Calculated properties

Formula, Symmetry, Method, Result, experiment
AlSb, F-43m, HSE06, calculated least direct gap 2.24 eV; calculated band gap with spin-orbit coupling 1.55 eV, "smallest direct gap = 2.22 eV (300 K), band gap = 1.6 eV"
tetragonal Ag2InAlSe4, "I-4, no. 82", HSE06+D3, calculated least direct gap 1.70 eV; calculated band gap with spin-orbit coupling 1.64 eV; density 5.53 g/cm³; energy above competing phases 0 meV/atom, -
SrAlSiN3, P21, HSE06, calculated least direct gap 4.76 eV, -
orthorhombic Freon 13, "Cmc21, no. 36", HSE06, calculated least direct gap 8.31 eV, -
bixbyite-type diytterbium trisulfide, -, HSE06, calculated least direct gap 2.05 eV, -
cubic LiTCB, "P-43m, no. 215", HSE06, calculated least direct gap 8.19 eV; density 1.21 g/cm³; energy above competing phases 448 meV/atom, "density = 1.228 g/cm³ (cubic, calculated from X-ray cell)"
monoclinic K2CaP2O6, "C2/m, no. 12", HSE06, calculated least direct gap 7.21 eV, -
monoclinic SrZrSi2O7, "P21/c, no. 14", HSE06, calculated least direct gap 6.74 eV; calculated band gap with spin-orbit coupling 6.73 eV, -